SCAN run on TiMo5Al2 (P-4m2) finished: mean density of states in a window of roughly ±0.2 eV centred on EF = 0.512 states/eV per atom
r2SCAN meta-GGA run on Ca2Y2O4IBr (P4mm) finished: electron effective mass m* = 0.52 m_e
r²SCAN+rVV10 run on C7H9N (Fdd2), 1 GPa finished: volume = 8.3 Å³/atom; vs measured: C7H9N (Fdd2) at ambient pressure: volume 9.48 Å³/atom (120 K, diffraction)
r2SCAN meta-GGA run on Li2HgSnS2Te2 (Fmm2) finished: median optical transition energy = 4.632 eV
CHGNet 0.3.0 (machine-learned potential) run on A15 V3Au, +0.5% [001] uniaxial strain finished: volume = 14.5 Å³/atom; vs measured: unstrained V3Au (Pm-3m): volume 15.57 Å³/atom (diffraction)
GGA-PBEsol run on CuCo2CrO4 (C2/m) finished: volume = 9.9 Å³/atom
DFT-LDA run on InGaSSe (R3m), +0.8% (0001) biaxial strain finished: energy difference ΔE with respect to the unstrained lattice = 1.037 meV/atom, mean in-plane stress (negative in compression) = 0.835 GPa
optB88-vdW run on AgCu3Sn3 (I4mm) finished: mean density of states in a window of roughly ±0.2 eV centred on EF = 0.375 states/eV per atom
GGA-PBEsol run on NbTi4N5 (I4/mmm) finished: E_f = -1.77 eV per atom
SevenNet-l3i5 (machine-learned potential) run on K2PdF3I (Amm2) finished: softest optical mode frequency at q = 0 (negative if unstable) = 24.76 cm-1
SevenNet-0 (machine-learned potential) run on Ca2CoNi3 (C2/m), +3.6% [010] uniaxial strain finished: volume = 15.7 Å³/atom
AK13 run on BaSrScBiO6 (R3) (remark: doubtful) finished: harmonic average of the effective mass of holes over crystal directions = 3.200 m_e
GGA-PBEsol run on Sr2Bi2O7 (Imma) finished: calculated E_gap = 0.31 eV
HSE06 hybrid DFT run on BaCrS2 (P4/nmm), spins parallel finished: maximum spin magnetic moment on a single atom = 3.546 μB
r2SCAN meta-GGA run on Hf2Mn3Fe (R-3m), +1.5% (10-10) biaxial strain finished: calculated E_gap = 0.00 eV
HSE06 hybrid DFT run on orthorhombic molybdenum monoboride, -0.5% (100) biaxial strain finished: mean density of states in a window of roughly ±0.2 eV centred on EF = 0.340 states/eV per atom, mean Fermi velocity ⟨vF⟩ = 7.332 10⁵ m/s, energy difference ΔE with respect to the unstrained lattice = 1.109 meV/atom, mean in-plane stress (negative in compression) = -3.413 GPa